Computed values

cubic Tl2GeF6 (Fm-3m), (110) face, 12.0 Å thick film; HSEsol; computed bandgap energy 6.0 eV
LiNbTe2 (P63/mmc), neutral Li-on-Nb antisite, 32-atom cell; DFT-HSE06; computed gap between the highest occupied and lowest unoccupied levels 0.000 eV
TiCu4ZnAl2 (P4/mmm), neutral Al vacancy (next to 8 Cu and 4 Ti), 32-atom cell; DFT-HSE06; N(E) within ~0.4 eV of E_F 0.368 states/eV per atom
rhombohedral Hf2ZrNbN4 (R-3m); DFT (LDA) (remark: doubtful: it includes the strain energy of another functional's geometry); enthalpy of formation -2.2 eV per atom
ThCr2Si2-type BaRh2As2; DFT-r2SCAN; lattice constant a 4.053 Å; unit-cell parameter c 13.03 Å; crystal density 7.646 g cm⁻³; average distance from each atom to its closest neighbor 2.644 Å; minimum distance between any two atoms 2.447 Å [expt.: a = 4.053, c = 12.77 Å (tetragonal ThCr2Si2 type, single crystal X-ray diffraction)]
Ba2NbO4 (I4/mmm), (001) surface, 19.8 Å film; MACE-MPA-0 (machine-learned potential); surface energy 0.3 J/m2
tetragonal CeAgAs2 (P4/nmm), (100) face, 4.0 Å thick film; DFT-r2SCAN; work function φ 4.1 eV
hexagonal Ti2RhPdGa2 (P-6m2), neutral gallium-site vacancy (next to 3 Pd, 2 Rh and 6 Ti), cell size N_atoms = 36; BEEF-vdW; N(E) within ~0.4 eV of E_F 0.653 states/eV per atom
monoclinic HfNb2WC4 (Cm); vdW-DF-cx; computed bandgap energy 0.0 eV
orthorhombic Mg2Ir3Zn3 (Amm2), neutral zinc-site vacancy (12-fold site), cell size N_atoms = 24; DFT (LDA); N(E) within ~0.4 eV of E_F 0.659 states/eV per atom
rhombohedral LaH2Cl (R-3m), two-dimensional crystal, 2L; PBEsol+D3; VBM depth below vacuum 5.9 eV
monoclinic HfVO4 (C2/m); r²SCAN+rVV10; largest atomic spin magnetic moment 0.785 μ_B
monoclinic CoPS3 (C2/m); r²SCAN+rVV10; mean interlayer distance 6.119 Å
orthorhombic Ca2SnS4 (Pbam), (100) face, 14.1 Å thick film; DFT-PBEsol; VBM depth below vacuum 5.4 eV
Mg2Cd4ZnSe7 (R3m), neutral Mg vacancy (site 1 of 2), 42-atom cell; EV93 (remark: doubtful: the moment doesn't fit the electron count, so bands are partly filled on this k-mesh); total magnetic moment per cell 1.812 μ_B; largest atomic spin magnetic moment 0.254 μ_B
Ag2CdGeS4 (Pna21); PET-OMat-S (machine-learned potential); enthalpy of formation -0.4 eV per atom
tetragonal Ca2Cu4ZnSi3 (P-4m2), neutral antisite zinc on the copper sublattice (site 2 of 3), 30-atom supercell, referenced to the pure elements; PET-OMAD-S (machine-learned potential); energy of formation 0.1 eV
Mg3Zn5O8 (R3m); BEEF-vdW; computed widest DOS gap near the Fermi level E_F 1.375 eV; computed gap between the highest occupied and lowest unoccupied levels 1.375 eV
trigonal VSn4S3Se7 (P3m1), bismuth dopant on a tin site (site 2 of 4), 1 out of 12; rVV10; lattice constant a 3.829 Å; unit-cell parameter c 29.62 Å; average distance from the dopant site to its 6 nearest neighbors 2.884 Å; per-atom volume change ΔV/V_0 0.799 %
CrTaC2 (P4/mmm); r²SCAN+SOC; N(E) within ~0.2 eV of E_F 0.240 states/eV per atom; largest atomic spin magnetic moment 2.534 μ_B; maximum magnitude of the site-projected orbital moment 0.004 μ_B
orthorhombic BaScAgS2Se (Cmcm), (110) face, 3.8 Å thick film; DFT-HSE06; VBM depth below vacuum 4.9 eV
monoclinic LaRuSn (C2/m), (001) face, 19.9 Å thick film; r²SCAN+SOC (remark: doubtful: it includes the strain energy of another functional's geometry); surface energy 0.8 J/m2
orthorhombic Mg2YPd (Cmcm); DFT (LDA); N(E) within ~0.4 eV of E_F 0.579 states/eV per atom
tetragonal Np (P4/nmm), (100) face, 11.4 Å thick film; DFT-HSE06; computed bandgap energy 0.0 eV [expt.: bulk Np (β, P4/nmm): band gap 0 eV (metallic, no gap)]
Sc3Pd2In3 (P-62m), (10-10) surface, 6.4 Å film; HISS; work function φ 3.8 eV
ScPtAgZn, (110) film, about 9 Å thick; DFT (LDA); computed bandgap energy 0.0 eV
tetragonal ordered Cd0.5Zn0.5S (P-4m2); DFT-r2SCAN; lattice constant a 3.957 Å; unit-cell parameter c 11.41 Å
orthorhombic PbSn2Te3 (Immm), (010) face, 15.9 Å thick film; SCAN+rVV10; computed bandgap energy 0.5 eV
orthorhombic BaAu2SiSe4 (I222), gallium dopant on a silicon site, 1 out of 4; PET-OMAD-S (machine-learned potential); substitution energy E_sub -0.2 eV
hexagonal ScZrSi (P-62m), neutral antisite zirconium on the silicon sublattice (next to 6 Sc and 3 Zr), 27-atom supercell, referenced to the pure elements; DFT-r2SCAN; energy of formation 3.5 eV
triclinic Ca3Cu8Ga3 (P-1), hafnium dopant on a calcium site (15-fold site), 1 out of 6; MACE-MPA-0 (machine-learned potential); substitution energy E_sub 0.0 eV
monoclinic Hg2Zn3S4Se (Cm); PET-MAD-S 1.6+D3(BJ) (machine-learned potential); enthalpy of formation -0.7 eV per atom